First-principles data

We ran PBEsol on trigonal ZnBeS2 (#156) (+3% (0001) biaxial strain) and found that its cell parameter a is 3.702 Å, its lattice parameter c is 5.873 Å, its calculated density is 3.301 g/cm³, its mean distance to the closest neighbouring atom is 2.177 Å, its smallest first-neighbour distance of zinc is 2.300 Å and its first-shell Zn bond distance (max.) is 2.313 Å.
In the lab, NaHF2 (R-3m) shows a = 3.468, c = 13.76 Å (CsCl2I type, 298 K). When rhombohedral NaHF2 (#166) is calculated with PBEsol (remark: doubtful), the cell parameter a is 3.464 Å.
When CaS (cubic, Fm-3m) at ambient pressure is measured, a = 5.69 Å. When CaS (oldhamite, cubic, Fm-3m) at ambient pressure is measured, the density is 2.58 g/cm³. We ran PBEsol on rock-salt CaS (Fm-3m) (at 1 GPa) and found that its cell parameter a is 5.609 Å, its calculated density is 2.715 g/cm³, its mean distance to the closest neighbouring atom is 2.805 Å, its smallest first-neighbour distance of calcium is 2.805 Å, its first-shell Ca bond distance (max.) is 2.805 Å and its volume change is -1.566 %.
In experiments on Zn2CaP2 (P-3m1), a = 4.038, c = 6.836 Å (CaAl2Si2 type, X-ray diffraction). We ran PBEsol on trigonal Zn2CaP2 (#164) and found that its cell parameter a is 3.986 Å, its lattice parameter c is 6.733 Å, its calculated density is 4.171 g/cm³ and its mean distance to the closest neighbouring atom is 2.506 Å.
When rhombohedral AlBN2 (#160) (-1.6% (0001) biaxial strain) is calculated with PBEsol, the cell parameter a is 2.802 Å, the lattice parameter c is 14.09 Å, the calculated density is 3.423 g/cm³, the mean distance to the closest neighbouring atom is 1.632 Å, the smallest first-neighbour distance of boron is 1.518 Å and the first-shell B bond distance (max.) is 1.518 Å.
Experiment gives Al3Ta (D022, I4/mmm) at ambient pressure a = 3.842, c = 8.553 Å. Experiment gives Al3Ta (I4/mmm) at ambient pressure a density of 7.02 g/cm³ (given as specific gravity). We ran PBEsol on D022 Al3Ta (#139) (at 9 GPa) and found that its cell parameter a is 3.757 Å, its lattice parameter c is 8.333 Å, its calculated density is 7.393 g/cm³, its mean distance to the closest neighbouring atom is 2.657 Å, its smallest first-neighbour distance of aluminum is 2.657 Å and its first-shell Al bond distance (max.) is 2.805 Å.
In experiments on IrW (Pmma), a = 4.452, b = 2.76, c = 4.811 Å (diffraction, on the paper's own axes). When B19 IrW is calculated with PBEsol, the cell parameter a is 4.441 Å, the cell length b is 2.756 Å, the lattice parameter c is 4.807 Å, the calculated density is 21.22 g/cm³ and the mean distance to the closest neighbouring atom is 2.712 Å.
We ran PBEsol on MgHgS2 (P-4m2) (-2% biaxial strain in the (001) plane) and found that its cell parameter a is 4.031 Å, its lattice parameter c is 5.829 Å, its calculated density is 5.067 g/cm³, its mean distance to the closest neighbouring atom is 2.463 Å, its smallest first-neighbour distance of mercury is 2.538 Å and its first-shell Hg bond distance (max.) is 2.538 Å.
In the lab, SiO2 (cristobalite, P41212) at ambient pressure shows a density of 2.26 g/cm³ (X-ray density, phase in fly ash sintered at 1200 C, X-ray diffraction). In the lab, SiO2 (α-cristobalite, P41212) at ambient pressure shows a = 4.969, c = 6.926 Å (303 K). When α-cristobalite SiO2 (at 1.5 GPa) is calculated with PBEsol, the cell parameter a is 4.897 Å, the lattice parameter c is 6.743 Å, the calculated density is 2.468 g/cm³, the mean distance to the closest neighbouring atom is 1.621 Å, the smallest first-neighbour distance of oxygen is 1.621 Å and the first-shell O bond distance (max.) is 1.622 Å.
As measured, Mg3As2 (cubic, Ia-3) has a density of 3.148 g/cm³ (298 K). When Mg3As2 (C2/m) is calculated with PBEsol, the cell parameter a is 7.365 Å, the cell length b is 4.271 Å, the lattice parameter c is 6.682 Å, the calculated density is 3.520 g/cm³, the mean distance to the closest neighbouring atom is 2.663 Å and the mean separation ⟨d⟩ between arsenic and its 7 closest neighbors is 2.753 Å.
Measurements on SnRb2Cl6 (Fm-3m) find a = 10.137 Å (diffraction). When vacancy-ordered double perovskite SnRb2Cl6 is calculated with r2SCAN, the cell parameter a is 10.16 Å, the calculated density is 3.185 g/cm³, the mean distance to the closest neighbouring atom is 2.702 Å, the smallest first-neighbour distance of rubidium is 3.592 Å and the first-shell Rb bond distance (max.) is 3.592 Å.
In the lab, TaKO3 (Pm-3m) shows a = 3.989 Å (cubic perovskite) and a density of 7.012 g/cm³ (cubic perovskite). When perovskite TaKO3 is calculated with r2SCAN, the cell parameter a is 3.996 Å, the calculated density is 6.976 g/cm³, the mean distance to the closest neighbouring atom is 2.163 Å, the smallest first-neighbour distance of oxygen is 1.998 Å and the first-shell O bond distance (max.) is 1.998 Å.
We ran PBEsol on tetragonal Al2PSb (#115) (-1.2% strain applied along the [110] axis) and found that its cell parameter a is 4.091 Å, its lattice parameter c is 5.848 Å, its calculated density is 3.508 g/cm³, its mean distance to the closest neighbouring atom is 2.469 Å, its smallest first-neighbour distance of phosphorus is 2.421 Å and its first-shell P bond distance (max.) is 2.421 Å.
When Re (P63/mmc) at ambient pressure is measured, the density is 21.02 g/cm³ (given as specific gravity). When Re (hcp, P63/mmc) at ambient pressure is measured, a = 2.761, c = 4.458 Å (298 K, average of several determinations). When hexagonal close-packed Re (at 2.5 GPa) is calculated with PBEsol, the cell parameter a is 2.745 Å, the lattice parameter c is 4.433 Å, the calculated density is 21.38 g/cm³, the mean distance to the closest neighbouring atom is 2.725 Å, the smallest first-neighbour distance of rhenium is 2.725 Å and the first-shell Re bond distance (max.) is 2.745 Å.
Measurements on CuCaO2 (P4/mmm) at ambient pressure find a = 3.853, c = 3.177 Å (powder). We ran PBEsol on infinite-layer CuCaO2 (at 20 GPa) and found that its cell parameter a is 3.718 Å, its lattice parameter c is 2.930 Å, its calculated density is 5.560 g/cm³, its mean distance to the closest neighbouring atom is 1.986 Å, its smallest first-neighbour distance of calcium is 2.367 Å and its first-shell Ca bond distance (max.) is 2.367 Å.
Experiment gives unstrained Mg3Sb2 (hexagonal, P-3m1) a density of 4 g/cm³. Experiment gives unstrained Mg3Sb2 (α, P-3m1) a = 4.568, c = 7.229 Å. We ran PBEsol on Mg3Sb2 (P-3m1) (-0.5% uniaxial strain along [11-20]) and found that its cell parameter a is 4.558 Å, its lattice parameter c is 7.187 Å, its calculated density is 4.078 g/cm³, its mean distance to the closest neighbouring atom is 2.873 Å, its smallest first-neighbour distance of magnesium is 2.823 Å and its first-shell Mg bond distance (max.) is 3.245 Å.
As measured, Co2LaB2 (I4/mmm) has a = 3.617 Å (298 K). We ran PBEsol on tetragonal Co2LaB2 (#139) and found that its cell parameter a is 3.558 Å, its lattice parameter c is 10.13 Å, its calculated density is 7.212 g/cm³ and its mean distance to the closest neighbouring atom is 2.183 Å.
Experiment gives CaF2 (cubic, Fm-3m) at ambient pressure a density of 3.18 g/cm³ (293 K). Experiment gives CaF2 (fluorite, Fm-3m) at ambient pressure a = 5.47 Å. We ran PBEsol on CaF2 (Fm-3m) (at 2 GPa) and found that its cell parameter a is 5.386 Å, its calculated density is 3.320 g/cm³, its mean distance to the closest neighbouring atom is 2.332 Å, its smallest first-neighbour distance of calcium is 2.332 Å, its first-shell Ca bond distance (max.) is 2.332 Å and its volume change is -2.169 %.
Experiment gives ZnAu (Pm-3m) a = 3.152 Å (CsCl type (B2)). We ran PBEsol on B2 ZnAu and found that its cell parameter a is 3.130 Å, its calculated density is 14.21 g/cm³ and its mean distance to the closest neighbouring atom is 2.710 Å.
When Ag (P63/mmc) at ambient pressure is measured, a = 2.886, c = 10 Å (diffraction). When Ag (cubic close-packed, Fm-3m) at ambient pressure is measured, the density is 10.5 g/cm³. When 4H-Ag (at 7.5 GPa) is calculated with PBEsol, the cell parameter a is 2.818 Å, the lattice parameter c is 9.187 Å, the calculated density is 11.34 g/cm³, the mean distance to the closest neighbouring atom is 2.815 Å, the smallest first-neighbour distance of silver is 2.815 Å and the first-shell Ag bond distance (max.) is 2.818 Å.
In the lab, unstrained C (hexagonal, P63/mmc) shows a = 2.461, c = 6.701 Å (293 K) and a density of 2.25 g/cm³ (293 K). We ran rev-vdW-DF2 on graphite (C) (#194) (+2.4% (0001) biaxial strain) and found that its cell parameter a is 2.524 Å, its lattice parameter c is 6.607 Å, its calculated density is 2.188 g/cm³, its mean distance to the closest neighbouring atom is 1.457 Å, its smallest first-neighbour distance of carbon is 1.457 Å and its first-shell C bond distance (max.) is 1.457 Å.
In the lab, BaSe (Fm-3m) at ambient pressure shows a = 6.6 Å. In the lab, BaSe (cubic, Fm-3m) at ambient pressure shows a density of 5.02 g/cm³ (298 K). When rock-salt BaSe (at 8 GPa) is calculated with PBEsol, the cell parameter a is 6.258 Å, the calculated density is 5.863 g/cm³, the mean distance to the closest neighbouring atom is 3.129 Å, the smallest first-neighbour distance of selenium is 3.129 Å, the first-shell Se bond distance (max.) is 3.129 Å and the volume change is -13.41 %.
Measurements on WZnBa2O6 (Fm-3m) at ambient pressure find a = 8.122 Å (experimental value quoted from Iwakura et al.). When cubic double perovskite WZnBa2O6 (at 4 GPa) is calculated with PBEsol, the cell parameter a is 8.019 Å, the calculated density is 7.984 g/cm³, the mean distance to the closest neighbouring atom is 2.122 Å, the smallest first-neighbour distance of tungsten is 1.922 Å, the first-shell W bond distance (max.) is 1.922 Å and the volume change is -2.580 %.
Experimentally, unstrained Li2Se (antifluorite, Fm-3m) has a = 6.002 Å. Experimentally, unstrained Li2Se (fluorite, Fm-3m) has a density of 2.83 g/cm³ (X-ray). We ran PBEsol on antifluorite Li2Se (-1% (111) biaxial strain) and found that its cell parameter a is 5.916 Å, its calculated density is 2.979 g/cm³, its mean distance to the closest neighbouring atom is 2.556 Å, its smallest first-neighbour distance of lithium is 2.556 Å, its first-shell Li bond distance (max.) is 2.579 Å and its strain perpendicular to the (111) plane is 0.450 %.